Simulation summary

cubic Tc4Zr5 [I-43m] | r2SCAN | crystal density: 8.56 g/cm^3 | E_compound − E_competing phases: 7 meV atom⁻¹ | energy of cohesion: 6.31 eV per atom | DOS at the Fermi level: 0.71 per eV per atom
monoclinic MoO7SnTi [P2_1/m], (001) surface plane | HSE06, as a correction to r2SCAN+rVV10 | HSE06 ionization potential: 9.74 eV | electron affinity (EA) from the HSE06 hybrid functional: 6.53 eV
tetragonal N2TeTh2 [P4_2/nmc] | HSE06 | calculated VBM–CBM gap: 2.40 eV
monoclinic HgO6Sr2Te [P2_1/c] | r2SCAN | bulk modulus B: 96 GPa
hexagonal Hf3Rb2Te7 [P6_3/m], copper at an interstitial site | r2SCAN+rVV10 (remark: may include the filling of a band) | E_bind (single Cu interstitial): -0.36 eV
triclinic O20Th7Zr3 [P-1], (010) surface plane | r2SCAN | specific surface energy: 1.17 J m-2
monoclinic CaInNaO4Sr [P2/c], (121) surface plane | r2SCAN | ionization potential (IP): 4.45 eV
monoclinic copper germanium sulphide | HSE06 | calculated lowest direct bandgap: 1.24 eV | calculated band gap including spin-orbit coupling: 1.24 eV [expt.: band gap = 1.59 eV (exciton photoluminescence)]
Y2Pd4AlSn [P4/mmm] | PBEsol | bulk modulus B: 125 GPa
TlI3 [Cmcm] | r2SCAN+rVV10 | magnetic moment: 0.00 μB/atom
tetragonal Au2BiGa2Mg3Pt4 [I4/mmm] | r2SCAN | average volume per atom: 17.2 Å3/atom
orthorhombic BeCdTe2 [Pna2_1], antimony substitutional on tellurium | r2SCAN+rVV10, against HSE06's band edges | acceptor level above the VBM: 0.67 eV | distance of the deepest charge transition level from the closer band edge: 0.67 eV | peak position of the acceptor luminescence band: 1.84 eV | defect capture barrier Eb (classical): 3.73 eV
In3Al7Sb10 [C222], (041) surface | r2SCAN+rVV10 | specific surface energy: 0.75 J m-2
SmPdSn [P-62m] | r2SCAN | average volume per atom: 22.4 Å3/atom [expt.: SmPdSn (Pnma): volume = 22.48 Å³/atom (diffraction)]
La3VO7 [Pnma] | r2SCAN | rigidity modulus: 46 GPa | Young modulus: 119 GPa
monoclinic GaInTe3 [Cc] | HSE06 | average volume per atom: 34.9 Å3/atom